Simulation summary

crystal  symmetry  case  measured  functional  calculated widest gap near the Fermi level [eV]  calculated gap between filled and empty levels [eV]
rutile-type ZrO2  -  -  ZrO2 (phase not stated): band gap = 5.8 eV  PBE0@PBE  6.306  6.306
CsK2Au3Sb2  R-3m, No. 166  neutral V_K center, 32-atom simulation cell  -  HSE06  1.008  0.000
brownmillerite Ba2In2O5  -  Tl_In center (4-fold site), 25% Tl doping  Ba2In2O5 (Ima2): optical gap = 2.94 eV (at an unstated temperature, by diffuse reflectance spectroscopy, on a polycrystal)  vdW-DF-cx  0.734  0.734
Ba2AlTaO6  R-3m, No. 166  -  -  HISS  5.679  5.679